Calculated properties

Q: What does AM05 give for cubic magnesium silicide?
A: The theoretical smallest direct gap is 1.896 eV.
Measurements on Mg2Si (Fm-3m) find a smallest direct gap of 2.17 eV (roughly, at 77 K, by reflectivity).

Task: estimate the LDA result for PbCd4Te5 [C2/m].
Answer: DOS within ~0.2 eV of E_F 0.143 states/eV per atom

Q: What does EAM (force field) give for monoclinic Co2PtNi [No. 12]?
A: The volume per atom is 11.7 Å^3/atom.

Task: estimate the r2SCAN result for ilmenite-type manganese metastannate (under biaxial strain of -1.5% in the (0001) plane).
Answer: total magnetic moment per atom 0.00 μ_B/atom

Task: estimate the PBE+D3(BJ) result for tsumoite (bismuth monotelluride) ((0001)-plane biaxial strain: -1.5%, cell clamped out of plane).
Answer: total energy per atom referenced to zero strain 5.203 meV/atom and mean biaxial stress (tension positive) -1.581 GPa

Task: estimate the PBEsol result for AgCuAl [P3m1] (-1.2% uniaxial strain along [0001]).
Answer: volume per atom 14.5 Å^3/atom

Task: estimate the PBE+D3(BJ) result for monoclinic Sb4S2TeSeI4 [No. 6].
Answer: shortest S nearest-neighbour distance 2.498 angstrom and d_max from S to its first coordination shell 2.709 angstrom

Task: estimate the PBE result for AuSn2 [Pbca] (+1.5% biaxial strain in the (001) plane).
Answer: theoretical band-gap energy 0.00 eV
In the lab, unstrained AuSn2 (Pbca) shows a band gap of 0 eV (a metal, no gap).

Task: estimate the r2SCAN result for monoclinic SnWO5 [No. 6] ([001] axis strained by +3.6%, remaining dimensions unchanged).
Answer: direction-averaged hole mass m_h (harmonic mean) 2.132 mₑ

Task: estimate the SevenNet-l3i5 (machine-learned potential) result for tetragonal ZnSn2PbO4 [No. 107] (remark: without LO-TO splitting).
Answer: highest phonon wavenumber at q = 0 (without LO–TO splitting) 456 cm⁻¹

Q: What does revPBE give for rhombohedral Hf3Ti2N5 [No. 166] (remark: doubtful: it includes the strain energy of another functional's geometry)?
A: The heat of formation is -1.53 eV atom⁻¹.

Q: What does MACE-MPA-0 (machine-learned potential) give for trigonal Ti3Nb3Al2C4 [No. 164]?
A: The volume per atom is 13.1 Å^3/atom.